DFT results

Crystal; Space group; lab value; Method; K0 [GPa]
CaScHf2N4; R-3m, No. 166; -; r2SCAN; 210
Hf3GaSi2; Cmcm; -; r2SCAN; 151
Y4V3SiO16; P-4m2, No. 115; -; r2SCAN+U; 140
TiMoN2; Pnma, No. 62; -; PBEsol; 339
BiGaO3; Pcca; -; r2SCAN; 94
AgAu2Sc2InO6; C2/m, No. 12; -; r2SCAN; 139
In2SeS; P63mc, No. 186; -; r2SCAN+rVV10; 30
Sc2Ta7O2; I4/mmm; -; r2SCAN; 191
NaInO2; R-3m; -; r2SCAN+rVV10; 109
Ba6ZrTi4TaN12; P21/m, No. 11; -; r2SCAN; 112
Na7O2(PO4); P213, No. 198; -; PBEsol; 50
ScTi4N4; P2/c, No. 13; -; r2SCAN; 220
Ca2PbZrO6; P21/c; -; r2SCAN; 148
MgGaON; Pca21; -; r2SCAN; 154
LiCaPr5C2Br10; Cm, No. 8; -; r2SCAN; 29
HoPaO4; P42/mmc, No. 131; -; r2SCAN; 217
PdRhTe2; P-3m1, No. 164; -; r2SCAN; 115
alpha-barium borate; -; BaB2O4 (β, R3): bulk modulus 60.6 GPa; r2SCAN; 46
AcB3O6; C2/c, No. 15; -; r2SCAN; 122
Y4Mg3Si2; P2/m, No. 10; -; r2SCAN; 53
Ba2Zn(BO3)F3; R3m, No. 160; -; r2SCAN; 68
Mg3Mn(BF4)8; C2/m, No. 12; -; r2SCAN+rVV10; 26
RbYTi2O6; P4/mmm, No. 123; -; PBEsol; 82
SmAu4Si2; Cmmm, No. 65; -; r2SCAN; 124
Li6MgTe4; P63mc, No. 186; -; r2SCAN; 22
NbRhSi; Pnma, No. 62; -; r2SCAN; 239
BaTa18Mo16As4; P4/mmm, No. 123; -; r2SCAN+rVV10; 171
ZnBe4Se4S; P21, No. 4; -; r2SCAN+rVV10; 81
Zr2Ta2C3As; P63/mmc; -; PBEsol; 239
lead(II) metasilicate (PbSiO3); C2/c, No. 15; PbSiO3 (P2/c): bulk modulus 52 GPa (synchrotron X-ray diffraction in a diamond anvil cell with helium); r2SCAN+rVV10; 84
Sc8InSe6S6; P-3m1, No. 164; -; r2SCAN; 25
TiGe2O6; C2/c; -; r2SCAN; 95